formula	space group	system	theory	remark	result	observed
orthorhombic Al2C2Ta	Immm, No. 71	-	PBEsol	-	θ_D from elastic constants 483.2 K	-
orthorhombic MoS8Ti2V	Pmm2, No. 25	-	SCAN	doubtful: it includes the strain energy of another functional's geometry	ΔE_f -1.14 eV/atom	-
wolframite-type MoNiO4	-	under uniaxial strain of +1.6% in the [010] direction, other dimensions fixed	HSE06	-	computed band gap E_g 3.19 eV	unstrained MoNiO4 (P2/c): band gap 1.7 eV (polycrystal, 295 K, optical reflectance edge)
monoclinic C8H18N2O4	C2/m, No. 12	external pressure of 3 GPa	r²SCAN+D3(BJ)	-	unit-cell parameter a 13.22 Å; b 6.253 Å; c 5.546 Å; ρ_calc 1.530 g/cm³; ⟨d_NN⟩ 1.115 Å; minimum first-shell coordination distance d_min of H 1.056 Å	C8H18N2O4 (C2/m): a = 13.17, b = 7.182, c = 5.798 Å (single crystal, 298 K, single-crystal X-ray diffraction, on the paper's own axes)